Computed values

[PBE+rVV10L] L21 Co2FeAl, +1% uniaxial strain along [001]: net magnetization = 1.25 μB/atom; vs observed: unstrained Co2FeAl (Fm-3m): saturation moment per atom = 1.38 μB
[LDA (VWN)+U] CdCl2-type nickel chloride, -3% biaxial strain in the (0001) plane: net magnetization = 0.67 μB/atom
[PBE+U] VB2O4F (space group P32): net magnetization = 0.25 μB/atom
[r2SCAN] CsLi7Fe2O6 (space group C2/m): net magnetization = 0.00 μB/atom
[r2SCAN] Fe3SO6 (space group R3), at 10 GPa: net magnetization = 0.40 μB/atom
[PBEsol] Pd4Co2Si3 (space group Amm2), spins alternating (010) planes: net magnetization = 0.00 μB/atom
[r2SCAN] Sr4VNbO8 (space group Cmmm): net magnetization = 0.00 μB/atom
[PBE] CrTi2HfN4 (space group Pmmm), +2% biaxial strain in the (001) plane, other dimensions held: net magnetization = 0.23 μB/atom
[PBEsol] ZrTiV2O8 (space group Cm): net magnetization = 0.17 μB/atom
[PBE] CoTi (space group Pm-3m) (remark: doubtful): net magnetization = 0.43 μB/atom
[PBEsol] CrAu4 (space group I4/m), spins alternating (001) planes: net magnetization = 0.00 μB/atom
[LDA] Ba4MoWCr2O12 (space group I4/mmm) (remark: not the ground state): net magnetization = 0.21 μB/atom
[PBEsol] FeNiO2 (space group C2/m), -0.5% uniaxial strain along [010]: net magnetization = 0.00 μB/atom
[PBE+U] Gd3Ni4Si4 (space group Immm): net magnetization = 1.98 μB/atom
[RPBE] Pt2MnGa (space group Fm-3m), on the lattice of Co2MnGa: net magnetization = 0.95 μB/atom
[PBEsol] MnMg2In (space group Fm-3m): net magnetization = 0.97 μB/atom
[LDA+U] Li3Fe3PtO8 (space group R-3m) (remark: not the ground state): net magnetization = 1.00 μB/atom
[AM05] Heusler Co2MnSi (space group Fm-3m), +4.5% shear strain between [110] and [001]: net magnetization = 1.25 μB/atom; vs observed: unstrained Co2MnSi (Fm-3m): saturation moment per atom = 1.27 μB (ground state)
[PBE+D3(BJ)] Mo2ReS6 (space group P3m1): net magnetization = 0.06 μB/atom
[r2SCAN] LaRuFe2O6 (space group R3): net magnetization = 0.10 μB/atom
[HSEsol] Fe2Se3O9 (space group P63/m) (remark: not the ground state): net magnetization = 0.71 μB/atom
[PBE] C14 ScFe2: net magnetization = 0.84 μB/atom; vs observed: net moment = 0.967 μB/atom (at 4.2 K, by magnetometry)
[LDA] Cu2PtNi (space group Cmmm): net magnetization = 0.08 μB/atom
[PBEsol] FeCo7 (space group P4/mmm): net magnetization = 1.79 μB/atom